{"formula": "orthorhombic HfO4Sn", "sg": "No. 65", "case": "(010) surface plane, film thickness 6.8 Å", "xc": "DFT-PBEsol", "electron affinity [eV]": 4.93}
{"formula": "CoSi2", "case": "(111) film, about 9 Å thick, with Ta for the outermost Si", "xc": "DFT-PBE", "work function [eV]": 3.71}
{"formula": "tetragonal Pb4SSe2Te", "sg": "No. 139", "xc": "revPBE", "volume [Å³ per atom]": 31.5}
{"formula": "PdAu", "sg": "R-3m", "case": "(11-20) surface, 10.1 Å film", "xc": "DFT-PBE", "mean distance to the nearest neighbour [Å]": 2.789, "distance between the film's outermost nuclei [Å]": 8.546, "shortest distance between two atoms [Å]": 2.742}
{"formula": "alpha-quartz SiO2", "sg": "P3221", "xc": "RPBE", "volume [Å³ per atom]": 14.0, "lab value": "volume 12.56 Å³/atom (298 K, diffraction)"}
{"formula": "rhombohedral ScSe2Tl", "sg": "No. 166", "xc": "DFT-PBEsol", "volume [Å³ per atom]": 25.0}
{"formula": "rock-salt scandium mononitride", "sg": "No. 225", "case": "point defect Zr_Sc, site fraction 1/16", "xc": "LDA (VWN)", "density of states within about 0.4 eV of the Fermi level [states/eV per atom]": 0.070}
{"formula": "trigonal AsB2Sb", "sg": "No. 156", "case": "(11-20) surface plane, film thickness 7.1 Å", "xc": "DFT-PBE", "ionization potential [eV]": 4.97}
{"formula": "VTiCN", "sg": "R3m", "xc": "DFT-PBEsol", "lattice constant a [Å]": 2.945, "lattice constant c [Å]": 14.50}
{"formula": "cubic SbSnV6", "sg": "No. 200", "xc": "DFT-PBE", "remark": "doubtful", "density of states within about 0.4 eV of the Fermi level [states/eV per atom]": 0.973}
{"formula": "trigonal cuprous iodide (CuI)", "sg": "No. 156", "case": "2D sheet, 4 layers thick", "xc": "PBE+D3", "electron affinity [eV]": 2.85, "lab value": "CuI (F-43m): electron affinity 2.1 eV"}
{"formula": "Ni2Cu", "sg": "P-3m1", "xc": "PET-OMat-S (machine-learned potential)", "formation energy [eV per atom]": 0.02}
{"formula": "rhombohedral C2TiW", "sg": "No. 166", "case": "(10-10) surface plane, film thickness 5.3 Å", "xc": "PET-OMAD-S (machine-learned potential)", "surface energy [J/m²]": 3.49}
{"formula": "monoclinic As2Br2HfTi", "sg": "No. 6", "case": "2D sheet, 2 layers thick", "xc": "DFT (LDA)", "calculated band gap [eV]": 0.58}
{"formula": "InGaSe2", "sg": "P-3m1", "case": "sheet, 1 layer", "xc": "HSE06@PBE", "remark": "doubtful", "electron affinity [eV]": 4.14}
{"formula": "rhombohedral magnesium indium selenide (MgIn2Se4)", "sg": "No. 166", "case": "2D sheet, 2 layers thick", "xc": "vdW-DF-cx", "calculated band gap [eV]": 0.48}